Computed values

With PBE+U, we obtain for Li2Mo2O5(SeO3)2 (space group Pmn21) an enthalpy of formation of -1.8 eV/atom.

Calculations on cubic Cd₄As₂Br₃ (space group Pa3̄) with r²SCAN+D4 yield a unit-cell parameter a of 12.667 angstrom. Measurements on Cd4As2Br3 (Pa-3) find a = 12.625 Å (150 K, diffraction).

Calculations on Sr2YNbO6 (space group P21/c) with r²SCAN0 yield an enthalpy of formation of -3.4 eV/atom.

Calculations on witherite (BaCO₃) with SCAN yield a calculated minimum direct band gap of 4.96 eV.

With PBEsol, we obtain for monoclinic CsLaP₄O₁₂ (space group P2₁) an enthalpy of formation of -2.5 eV/atom.

With LAK, we obtain for hexagonal IrSi₃ (space group P6₃mc) an enthalpy of formation of 0.2 eV/atom.

With r2SCAN, we obtain for cubic HoIr₂ (space group Fd3̄m) a cell volume per atom of 18 Å³ per atom. Measurements on it find a volume of 17.51 Å³/atom (diffraction).

Calculations on CuSO4 (space group Pnma) with rev-vdW-DF2 (remark: in its own antiferromagnetic order) yield a magnetic moment of 0.0 μ_B/atom.

Calculations on tetragonal K₂Ce(PO₄)₂ (space group I4₁/amd) with revPBE yield an enthalpy of formation of -2.4 eV/atom.

Calculations on alpha-MnS (based on the r2SCAN crystal structure) with r²SCANh yield a calculated minimum direct band gap of 3.24 eV.

With r²SCAN0, we obtain for scheelite-type PbWO₄ a cell volume per atom of 15 Å³ per atom. Measurements on it find a volume of 14.99 Å³/atom (290 K, diffraction).

Calculations on iron pyrite (FeS₂) with HSE06+D3 yield a second-order elastic constant C33 of 417 GPa, a second-order elastic constant C44 of 129 GPa and a second-order elastic constant C66 of 129 GPa. In experiments on FeS2 (Pa-3), the C44 is 105.2 GPa (pyrite, single crystal, 298 K).

With vdW-DF-cx, we obtain for Cs2CuCl4 (space group Pnma) a cell volume per atom of 32 Å³ per atom. In the lab, it shows a volume of 32.88 Å³/atom (diffraction).

With optB88-vdW, we obtain for alpha-Cs₃Sb₂Cl₉ (space group P321) an enthalpy of formation of -1.7 eV/atom.

Calculations on KTP-type TlTiO(PO₄) with r²SCAN+D4 yield an enthalpy of formation of -2.6 eV/atom.

With optB88-vdW, we obtain for tetragonal CeVO₄ (space group I4₁/amd) a shear modulus (isotropic average) of 40.1 GPa, a polycrystalline elastic modulus E of 107 GPa, a Poisson's ratio of a randomly oriented polycrystal of 0.334, a second-order elastic constant C11 of 198 GPa, a second-order elastic constant C12 of 25.4 GPa and a second-order elastic constant C13 of 67.4 GPa.